We ran PW91 on GaSb-I (+4.5% (001) biaxial strain, out-of-plane dimension fixed) and found that its lowest optical phonon frequency at Γ (imaginary shown as negative) is 188.3 cm^-1. Experiment gives Nb3Ge (β-W type, Pm-3n) a density of 8.47 g/cm³ (X-ray density). We ran PBEsol on cubic Nb3Ge (space group Pm-3m) and found that its density ρ is 8.773 g/cm³, its ⟨dNN⟩ is 2.865 Å, its lattice parameter a is 4.051 Å and its average Ge-site bond length (12 nearest neighbors) is 2.865 Å. In the lab, unstrained Cd0.5Zn0.5Se (alloy, F-43m) shows a band gap of 2.1 eV (experimental value quoted from Adachi's 2009 compilation). We ran PBE0 on trigonal ordered Cd0.5Zn0.5Se (space group P3m1) (same cell size and shape as CdZnS2) and found that its calculated band gap Eg is 2.82 eV. When Pd2SeTe (space group P-6m2) is calculated with r2SCAN, the average DOS within approximately ±0.2 eV of the Fermi level is 0.530 states/eV per atom. In the lab, HfC (Fm-3m) shows a formation enthalpy of -1.171 eV/atom (cubic, 298 K). When rock-salt HfC (space group Fm-3m) is calculated with PBEsol, the formation energy per atom is -1.02 eV atom⁻¹. We ran WC on Sn3SiGe4 (space group P3m1) and found that its calculated band gap Eg is 0.00 eV. When rhombohedral CdPbSSe (space group R3m) is calculated with PBE, the formation energy per atom is -0.47 eV atom⁻¹. We ran LDA on trigonal ordered Hg0.5Zn0.5Te (space group P3m1) and found that its formation energy per atom is -0.26 eV atom⁻¹.